Q: What does r2SCAN+rVV10 give for Sr6PdP2N [P2_1/c]?
A: The mean atomic volume is 28.8 A^3/atom.

Task: estimate the r2SCAN+rVV10 result for Na2MgPaTe4 [P2/m].
Answer: mean atomic volume 30.7 A^3/atom

Task: estimate the r2SCAN result for Y3Al2Si2 [Immm].
Answer: mean atomic volume 22.1 A^3/atom

Q: What does r2SCAN+rVV10 give for La3GaN [Cmcm]?
A: The mean atomic volume is 25.5 A^3/atom.

Task: estimate the revPBE result for ZrCl3 [P6_3/mcm] (remark: it relaxed far from the starting structure).
Answer: mean atomic volume 46.6 A^3/atom
Experiment gives ZrCl3 (C2/m) a volume of 40.84 Å³/atom (diffraction).

Q: What does r2SCAN give for Cu3AsO6 [C2/c]?
A: The mean atomic volume is 10.1 A^3/atom.

Q: What does r2SCAN+rVV10 give for IrMoSe4 [P1]?
A: The mean atomic volume is 21.5 A^3/atom.

Q: What does r2SCAN give for Sr2YAg [P4mm]?
A: The mean atomic volume is 37.4 A^3/atom.